Calculations on Al₄AsP₃ in P4̄3m with GFN1-xTB (tight binding) yield an isotropic shear modulus μ (Hill approximation) of 35.29 GPa, a Hill Young's modulus EH of 90.62 GPa, a highest Γ-point phonon frequency of the simulation cell of 380.5 cm⁻¹, an excess enthalpy over a mechanical mixture of F4̄3m AlP and F4̄3m AlAs of -21.69 meV atom⁻¹, a Poisson's ratio νH in the Hill approximation of 0.284 and a theoretical Vickers hardness (Hv, empirical model) of 5.328 GPa. Calculations on Ir3Pd in Pm-3m with PET-OMAD-S (machine-learned potential) yield an isotropic shear modulus μ (Hill approximation) of 164.4 GPa, a Hill Young's modulus EH of 422.7 GPa, a highest Γ-point phonon frequency of the simulation cell of 216.8 cm⁻¹, a mixing enthalpy (reference states: Pd and Ir, both in space group Fm3̄m) of 164.1 meV atom⁻¹, a Poisson's ratio νH in the Hill approximation of 0.286 and a polycrystalline longitudinal sound velocity of 5.224 km s⁻¹. With PET-OMat-S (machine-learned potential), we obtain for B2 BePd an isotropic shear modulus μ (Hill approximation) of 61.07 GPa, a Hill Young's modulus EH of 163.7 GPa, an elastic stiffness coefficient c11 of 225.2 GPa, an elastic stiffness coefficient c12 of 143.7 GPa, an elastic stiffness coefficient c44 of 80.15 GPa and a Poisson's ratio νH in the Hill approximation of 0.340. Calculations on α-Ga2O3 in R-3c (at 12 GPa) with GGA-PBEsol yield an isotropic shear modulus μ (Hill approximation) of 107.9 GPa, a Hill Young's modulus EH of 285.7 GPa, an elastic stiffness coefficient c11 of 451.3 GPa, an elastic stiffness coefficient c12 of 222.7 GPa and an elastic stiffness coefficient c13 of 179.1 GPa. As measured, Ga2O3 (R-3c) has a Young's modulus of 283.4 GPa (film, (0001) face, nanoindentation). As measured, Ga2O3 (β, C2/m) at ambient pressure has a shear modulus of 88 GPa (Voigt average from measured single-crystal stiffnesses). Calculations on YScGaN₃ in P3m1 with PET-MAD-S 1.6 (machine-learned potential) yield an isotropic shear modulus μ (Hill approximation) of 82.92 GPa, a Hill Young's modulus EH of 216.8 GPa, an elastic stiffness coefficient c11 of 345.9 GPa, an elastic stiffness coefficient c12 of 135.2 GPa, an elastic stiffness coefficient c13 of 87.23 GPa and an elastic stiffness coefficient c33 of 375.8 GPa. Calculations on SrMgO₂ in P4/mmm with PBE+D3(BJ) yield an isotropic shear modulus μ (Hill approximation) of 73.61 GPa, a Hill Young's modulus EH of 180.4 GPa, a Poisson's ratio νH in the Hill approximation of 0.225, a polycrystalline longitudinal sound velocity of 6.965 km s⁻¹, a transverse elastic wave velocity in the polycrystal of 4.148 km s⁻¹ and a Debye temperature from elastic constants of 567.7 K. With PET-OMAD-S (machine-learned potential), we obtain for L12 ZrIr₃ an isotropic shear modulus μ (Hill approximation) of 150.2 GPa, a Hill Young's modulus EH of 378.4 GPa, an elastic stiffness coefficient c11 of 404.1 GPa, an elastic stiffness coefficient c12 of 191.8 GPa, an elastic stiffness coefficient c44 of 189.4 GPa and a Poisson's ratio νH in the Hill approximation of 0.260. Calculations on Al₂PAs in P3m1 (+3.6% isotropic strain within the (0001) plane) with GGA-PBEsol yield an isotropic shear modulus μ (Hill approximation) of 39.85 GPa, a Hill Young's modulus EH of 98.45 GPa, an elastic stiffness coefficient c11 of 116.3 GPa, an elastic stiffness coefficient c12 of 36.72 GPa and an elastic stiffness coefficient c13 of 29.01 GPa. With PET-OMAD-S (machine-learned potential), we obtain for D019 Ti₃Ga an isotropic shear modulus μ (Hill approximation) of 57.84 GPa, a Hill Young's modulus EH of 150.9 GPa, an elastic stiffness coefficient c11 of 202.6 GPa, an elastic stiffness coefficient c12 of 122.8 GPa, an elastic stiffness coefficient c13 of 74.23 GPa and an elastic stiffness coefficient c33 of 213.3 GPa. Calculations on AgTaW₂ in Cmm2 with PET-OMat-S (machine-learned potential) (remark: doubtful: the cell is unstable against strain in DFT) yield an isotropic shear modulus μ (Hill approximation) of 33.24 GPa, a Hill Young's modulus EH of 94.23 GPa, a Poisson's ratio νH in the Hill approximation of 0.418, a polycrystalline longitudinal sound velocity of 3.825 km s⁻¹, a transverse elastic wave velocity in the polycrystal of 1.438 km s⁻¹ and a Debye temperature from elastic constants of 189.1 K. Calculations on InGaN₂ in P4̄m2 (uniaxial strain ε = +2.4% along [001]) with GGA-PBEsol yield an isotropic shear modulus μ (Hill approximation) of 73.09 GPa, a Hill Young's modulus EH of 189.4 GPa, an elastic stiffness coefficient c11 of 280.0 GPa, an elastic stiffness coefficient c12 of 54.40 GPa and an elastic stiffness coefficient c13 of 122.8 GPa. Calculations on W2TaC3 in P-6m2 with SevenNet-0 (machine-learned potential) yield an isotropic shear modulus μ (Hill approximation) of 121.0 GPa, a Hill Young's modulus EH of 323.8 GPa, an elastic stiffness coefficient c11 of 462.2 GPa, an elastic stiffness coefficient c12 of 252.9 GPa, an elastic stiffness coefficient c13 of 234.0 GPa and an elastic stiffness coefficient c33 of 667.7 GPa. Calculations on InSb with GGA-PBEsol yield an isotropic shear modulus μ (Hill approximation) of 19.81 GPa, a Hill Young's modulus EH of 51.44 GPa, an elastic stiffness coefficient c11 of 60.28 GPa, an elastic stiffness coefficient c12 of 33.75 GPa, an elastic stiffness coefficient c44 of 25.91 GPa and a highest Γ-point phonon frequency of the simulation cell of 171.2 cm⁻¹. In experiments on it, the shear modulus is 22.1 GPa (isotropic average of measured elastic constants), the Young's modulus is 61.9 GPa (zincblende, isotropic polycrystal average), the C11 is 66.69 GPa (300 K, ultrasound), the C12 is 36.7 GPa (zincblende, 298 K) and the C44 is 30.2 GPa (cubic ZnS structure). Calculations on Ga₂AlNAs₂ in I4̄m2 with PET-OMAD-S+D3(BJ) (machine-learned potential) yield an isotropic shear modulus μ (Hill approximation) of 42.54 GPa, a Hill Young's modulus EH of 111.0 GPa, an elastic stiffness coefficient c11 of 158.4 GPa, an elastic stiffness coefficient c12 of 49.19 GPa, an elastic stiffness coefficient c13 of 77.56 GPa and an elastic stiffness coefficient c33 of 127.4 GPa. Calculations on RuRhAl₂ in P4/mmm with MACE-MPA-0 (machine-learned potential) yield an isotropic shear modulus μ (Hill approximation) of 134.1 GPa, a Hill Young's modulus EH of 329.9 GPa, an elastic stiffness coefficient c11 of 380.4 GPa, an elastic stiffness coefficient c12 of 124.6 GPa, an elastic stiffness coefficient c13 of 113.1 GPa and an elastic stiffness coefficient c33 of 372.5 GPa. Calculations on rock salt NaH (at a pressure of 6 GPa) with GGA-PBE yield an isotropic shear modulus μ (Hill approximation) of 28.13 GPa, a Hill Young's modulus EH of 69.63 GPa, an elastic stiffness coefficient c11 of 88.20 GPa, an elastic stiffness coefficient c12 of 22.21 GPa and an elastic stiffness coefficient c44 of 25.29 GPa.